According to SCAN, 3C-CSi (remark: without LO-TO splitting) has a top optical phonon of 798 cm-1. As measured, CSi (F-43m) has a highest zone-centre phonon of 797.5 cm⁻¹ (3C (zinc blende), 292 K, FTIR reflectance). According to GGA-PBEsol, YLF (F₄LiY) has an energy of formation of -3.78 eV/atom. At the r²SCAN level, Ba₂O₁₅P₅Rb (space group #7) shows a lattice constant a of 8.735 Å, a lattice constant b of 7.351 Å, a lattice constant c of 13.969 Å and a cell angle β of 128.47 degrees. According to rev-vdW-DF2, Cs3Sb2I9 (space group P-3m1) has a volume of 45.3 Å³/atom. Experiment gives it a volume of 45.73 Å³/atom (diffraction). At the r²SCAN+D4 level, Ca₃Fe₂O₁₂Si₃ garnet shows a bulk modulus of 157 GPa. Experiment gives it a bulk modulus of 157 GPa (andradite garnet, adiabatic). At the vdW-DF-cx level, BaTiSi3O9 (space group P-6c2) shows an isotropic shear modulus of 57.0 GPa, an isotropic Young's modulus of 147 GPa, an isotropic Poisson's ratio of 0.287, an elastic constant C11 of 185 GPa, an elastic constant C12 of 66.0 GPa and an elastic constant C13 of 81.5 GPa. According to HSE06+D3, K2B4O7 (space group P-1) has a calculated least direct gap of 6.80 eV. At the vdW-DF3-opt2 level, cubic perovskite O₃SrTi shows a volume of 11.9 Å³/atom. As measured, it has a volume of 11.91 Å³/atom (diffraction). At the G0W0 from HSE06 level, rock-salt BaSe (space group Fm-3m) (on the r2SCAN+rVV10 structure) shows a calculated least direct gap of 4.03 eV. As measured, it has a smallest direct gap of 3.66 eV (NaCl type, single crystal, 2 K, direct gap at X point). According to r²SCAN+D3, phenacite-type GeO₄Zn₂ has a calculated band gap of 2.76 eV. Measurements on GeO4Zn2 (R-3) find a band gap of 4.9 eV (300 K). According to revPBE+D3, C₈Rb (space group #70) has a longitudinal speed of sound of 8.84 km/s, a transverse speed of sound of 5.29 km/s and a Debye temperature of 349 K. In the lab, it shows a Debye temperature of 361.9 K (calorimetric, low-temperature calorimetry). According to OFR2, 211 MAX phase AlCNb₂ has a lattice constant a of 3.099 Å and a lattice constant c of 13.895 Å. Experiment gives it a = 3.1, c = 13.8 Å (MAX phase). According to r²SCAN0, GdPd₃ (space group #221) has a spin moment of Gd of 7.05 μB. According to r²SCAN+D3, stannite-type Cu₂Se₄SnZn has a lattice constant a of 5.656 Å and a lattice constant c of 11.353 Å. As measured, it has a = 5.688, c = 11.341 Å (stannite, 300 K). According to MACE-MPA-0 (a learned potential that was trained on PBE), at its own relaxed structure and not DFT's, UO2 (space group Fm-3m) has a volume of 13.2 Å³/atom. Experiment gives it a volume of 13.63 Å³/atom (diffraction). At the AM05 level, hexagonal Br₃La shows an energy of formation of -1.99 eV/atom. As measured, it has a formation enthalpy of -907.2 kJ/mol.